{"formula": "Ca2MgF6", "sg": "I4/mmm", "xc": "HSE06 hybrid DFT", "calculated smallest direct gap [eV]": 8.784}
{"formula": "In6WO12", "sg": "R-3", "case": "-2.4% uniaxial strain along [0001]", "xc": "GGA-PBEsol", "calculated smallest direct gap [eV]": 2.198}
{"formula": "Cd2Zn3Se3TeS", "sg": "Cm", "xc": "HSE06 hybrid DFT", "calculated smallest direct gap [eV]": 1.420}
{"formula": "ordered Ga0.75Al0.25P", "sg": "P3m1", "case": "same cell size and shape as Ga3AlAs4", "xc": "HSE06 hybrid DFT", "calculated smallest direct gap [eV]": 1.868}
{"formula": "InAl2GaBAs5", "sg": "Cm", "case": "+3% isotropic strain within the (001) plane", "xc": "revPBE0", "calculated smallest direct gap [eV]": 1.955}
{"formula": "GaAlAsSb", "sg": "Pmm2", "case": "-1.5% isotropic strain within the (001) plane", "xc": "HSE06 hybrid DFT", "calculated smallest direct gap [eV]": 1.037}
{"formula": "Al6P5As", "sg": "C222", "xc": "HSE06 hybrid DFT", "calculated smallest direct gap [eV]": 2.234}
{"formula": "LuZnAsO", "sg": "P4/nmm", "xc": "GGA-PBEsol", "calculated smallest direct gap [eV]": 1.060}
{"formula": "Sn6Se5Te", "sg": "C2/m", "case": "on the lattice of Pb6Se5Te", "xc": "HISS+SOC", "remark": "doubtful: the gap is so narrow that the bands may be crossed or inverted", "calculated smallest direct gap [eV]": 0.131}
{"formula": "Ba3S2Se", "sg": "P-3m1", "case": "same cell size and shape as Pb3S2Se", "xc": "r2SCAN meta-GGA", "calculated smallest direct gap [eV]": 1.982}
{"formula": "LaH2Br", "sg": "R-3m", "case": "at p = 3 GPa", "xc": "HISS", "calculated smallest direct gap [eV]": 4.028}
{"formula": "Al4GeO8", "sg": "C2/m", "case": "+1% [100] uniaxial strain", "xc": "DSH", "calculated smallest direct gap [eV]": 8.070}
{"formula": "AsSI", "sg": "P21/m", "case": "same cell size and shape as AsSBr", "xc": "DD-RSH-CAM", "calculated smallest direct gap [eV]": 1.837}
{"formula": "alpha-PbO2-type GeO2", "sg": "Pbcn", "case": "applied [010]–[100] shear of +4.5%", "xc": "DFT-LDA", "calculated smallest direct gap [eV]": 1.807, "measured": "unstrained GeO2 (rutile, P42/mnm): band gap = 4.68 eV (10 K, optical absorption)"}
{"formula": "Mn2SnS4", "sg": "Cmmm", "case": "applied [010]–[100] shear of +1.5%", "xc": "HSE06 hybrid DFT", "calculated smallest direct gap [eV]": 2.092, "highest spin moment of any atom [Bohr magnetons]": 4.548, "energy relative to the unstrained structure [meV/atom]": 0.529, "shear stress component [GPa]": 0.552}
{"formula": "RbO2Cl", "sg": "Cmcm", "case": "applied [001]–[100] shear of +5.4%", "xc": "DFT-LDA", "calculated smallest direct gap [eV]": 2.614}
{"formula": "beta-V2O5", "case": "uniaxially strained by +2.4% along [100], zero transverse strain", "xc": "HSE06+D3(BJ)", "calculated smallest direct gap [eV]": 3.413, "energy relative to the unstrained structure [meV/atom]": 2.972, "stress along the uniaxial loading direction (positive for tension) [GPa]": 3.176, "measured": "unstrained V2O5 (Pmmn): smallest direct gap = 2.3 eV (powder, diffuse reflectance)"}
{"formula": "Sc2O3", "sg": "C2/m", "case": "same cell size and shape as Ga2O3", "xc": "HSE06 hybrid DFT", "remark": "doubtful: a control may not isolate what it is meant to, or may not be quite as described", "calculated smallest direct gap [eV]": 4.783, "measured": "unstrained Sc2O3 (Ia-3): band gap = 6.0 eV (approximate)"}
{"formula": "Rb2HgGeSe4", "sg": "I-42m", "case": "-1.5% isotropic strain within the (100) plane", "xc": "HSE06 hybrid DFT", "calculated smallest direct gap [eV]": 2.691}
{"formula": "anatase-type ZrO2", "case": "at p = 12 GPa", "xc": "GGA-PBEsol", "calculated smallest direct gap [eV]": 4.154, "measured": "ZrO2 (monoclinic, P21/c) at ambient pressure: smallest direct gap = 5.3 eV (electron energy loss spectroscopy)"}
{"formula": "magnesite (MgCO3)", "case": "-3% [1-100] uniaxial strain", "xc": "HSE06 hybrid DFT", "calculated smallest direct gap [eV]": 7.583}
{"formula": "CsInBr3", "sg": "Imm2", "case": "-1.5% biaxial strain in the (001) plane", "xc": "r²SCAN+rVV10", "calculated smallest direct gap [eV]": 3.060}
{"formula": "TaGaSeCl4", "sg": "C2", "xc": "DD-r²SCANH", "calculated smallest direct gap [eV]": 3.658}
{"formula": "γ-Ge3N4", "sg": "Fd-3m", "case": "+1% [001] uniaxial strain", "xc": "WC", "calculated smallest direct gap [eV]": 2.038}